Simulation summary

Within SCAN, TaAl5 (Amm2, #38) is found to have a volume of 16.0 Å³ per atom.

Within vdW-DF3-opt1, TeAsI (P3m1) is found to have a volume of 31.3 Å³ per atom.

Within r2SCAN+D3(BJ)-ATM, Mg2TeO5 (Cmcm) is found to have a static permittivity of 9.4.

Within PBEsol, BaCa2S3 (Immm, #71) (remark: without LO-TO splitting) is found to have a top optical phonon of 252 cm⁻¹.

Within HSE06, GaAl3AsSb3 (R3m) (-1.5% uniaxial strain along [1-100]) is found to have a calculated smallest direct gap of 0.832 eV.

Li2ZnSnSe2Te2 (C2) was studied in r2SCAN, where its energy of formation equals -0.79 eV per atom.

Within PBEsol, InVO4 (Pnc2) is found to have a volume of 11.3 Å³ per atom. Experimentally, InVO4 (Cmcm) has a volume of 13.53 Å³/atom (diffraction).

ordered Ba0.5Sr0.5Ga2O4 (P-31m, #162) was studied in r2SCAN (remark: doubtful), where its hole mass (harmonic mean over directions) equals 3.151 m_e.